Calculated properties

The Y_{Sc} defect (site 1 of 4) in ordered Sc0.875In0.125N (P4/mmm) (with 3.57% yttrium) was studied in HSE06 hybrid DFT, where its calculated widest DOS gap near the Fermi level E_F equals 1.066 eV and its calculated HOMO-LUMO gap equals 1.066 eV.
Within DD-r2SCANH, Au substituting for Si in ilmenite-type ZnSiO3 (R-3) (1 in 8) (remark: doubtful) is found to have a calculated widest DOS gap near the Fermi level E_F of 3.527 eV.
The neutral V_{La} defect (site 2 of 2) in CaLa2Se4 (P2/m) (28-atom host supercell) was studied in optPBE-vdW, where its calculated widest DOS gap near the Fermi level E_F equals 1.592 eV and its calculated HOMO-LUMO gap equals 0.000 eV.
A neutral Rb vacancy in Rb2SnSb2 (Ibam) (30-atom cell) was studied in HSE06 hybrid DFT, where its calculated widest DOS gap near the Fermi level E_F equals 1.020 eV, its calculated HOMO-LUMO gap equals 0.087 eV, its cell spin magnetic moment equals 1 μ_B and its largest single-site spin moment (m_max) equals 0.224 μ_B.
RaO (Fm-3m) was studied in DD-r2SCANH, where its calculated widest DOS gap near the Fermi level E_F equals 3.925 eV and its calculated HOMO-LUMO gap equals 3.925 eV.
SnGe7 (P-4m2) was studied in HSE06 hybrid DFT, where its calculated widest DOS gap near the Fermi level E_F equals 0.315 eV and its calculated HOMO-LUMO gap equals 0.315 eV. Measurements on SnGe7 (alloy, Fd-3m) find a band gap of 0.44 eV (film, 295 K, micro-photoluminescence peak of the direct band-edge emission).
Within HSE06 hybrid DFT, Ba2OsHO6 (Cm) (remark: not the ground state; doubtful) is found to have a calculated widest DOS gap near the Fermi level E_F of 1.426 eV.
Within DFT (PBEsol), the Te_{Sb} defect (site 3 of 3) in ordered AlAs0.625Sb0.375 (P1) (1 of 6 replaced) is found to have a calculated widest DOS gap near the Fermi level E_F of 1.028 eV and a calculated HOMO-LUMO gap of 0.000 eV.
The Te_{Se} defect (next to 3 Mo) in ordered W0.25Mo0.75SSe (Pmm2) (1 of 8 replaced) was studied in TPSSh, where its calculated widest DOS gap near the Fermi level E_F equals 1.268 eV and its calculated HOMO-LUMO gap equals 1.268 eV.
S substituting for O (site 5 of 7) in Zn3Mo2O9 (P21/m) (1 in 36) was studied in PBEsol+U, where its calculated widest DOS gap near the Fermi level E_F equals 3.093 eV and its calculated HOMO-LUMO gap equals 3.093 eV.
The neutral Al_{Sc} defect (site 4 of 4) in Y3Sc4AlN8 (P2) (32-atom host supercell) was studied in GW (G₀W₀@r2SCAN), where its calculated widest DOS gap near the Fermi level E_F equals 1.117 eV and its calculated HOMO-LUMO gap equals 1.117 eV.
ordered In0.5Ga0.5AlO3 (R-3) was studied in HSE06 hybrid DFT, where its calculated widest DOS gap near the Fermi level E_F equals 5.018 eV and its calculated HOMO-LUMO gap equals 5.018 eV.